First-principles data

formula, space group, system, theory, remark, result, lab value
ordered TaGe₀.₂₅Si₁.₇₅, "Imm2, #44", -, r2SCAN, -, density 9.333 g/cm³; mean distance to the nearest neighbour 2.672 Å; lattice constant a 4.648 Å; lattice constant b 9.287 Å; lattice constant c 8.186 Å; mean distance from Ta to its 10 nearest neighbours 2.703 Å, -
CoFe₃MnNi₃, "Amm2, #38", periodic 1/1 multilayer, PBE, -, net moment 1.91 μB/atom, -
RuIrCo, P3m1, -, LDA, -, density of states within about 0.4 eV of the Fermi level 1.284 states/eV per atom; spin polarisation near the Fermi level -3.11 %; largest spin moment on one atom 0.841 μB, -
Na₂S₃Sb₂Se, "Imm2, #44", -, PET-OMAD-S (machine-learned potential), -, volume 22.4 Å³/atom, -
N₄NbTaZr₂, "Cm, #8", periodic 1/1 multilayer, AM05, -, energy of formation -1.73 eV/atom, -
Ba₂O₆TiZr, "Pmm2, #25", -, revPBE, -, calculated band gap 2.36 eV, "Ba2O6TiZr (alloy, Pm-3m): band gap 3.3 eV (diffuse reflectance)"
NbPdSi₃Ti₂V, "Pmm2, #25", periodic 1/1 multilayer, PET-OMAD-S (machine-learned potential), doubtful: it relaxed to a cell whose proportions differ from the given one's by over 8%, energy of formation -0.55 eV/atom, -
BiNi₃SbSn₂, "Pm, #6", periodic 2/2 multilayer, r2SCAN, -, density of states within about 0.4 eV of the Fermi level 0.409 states/eV per atom, -
CdZnS2, P-4m2, -, HSE06@PBE, -, calculated band gap 2.35 eV, -
NbSc₂Si₄V, "Pm, #6", periodic 1/1 multilayer, PBEsol, -, density of states within about 0.4 eV of the Fermi level 0.458 states/eV per atom, -
Bi₂GeTe₄, -, "2D sheet, bilayer, 0° twist, Te atop Te", HSE06@PBE, -, ionization energy 5.30 eV, -
Co₄Sn₂TiV, "P4/nmm, #129", periodic 2/2 multilayer, LDA (VWN), -, largest spin moment on one atom 0.941 μB, -
AlGaSe₃, "Cc, #9", -, PBE, -, mean electron mass 0.19 m_e, -
CGeSi₆Sn₄, "Pm, #6", periodic 1/1 multilayer, revPBE, -, energy of formation 0.29 eV/atom, -
Sb₂SnTe₄, -, "2D sheet, 180°-twisted bilayer, Te-on-Te stacking", rVV10, -, electron affinity 4.49 eV, -
Co₃GeSi, "P-6m2, #187", periodic 1/1 multilayer, PET-OMat-S (machine-learned potential), -, bulk modulus 175 GPa, -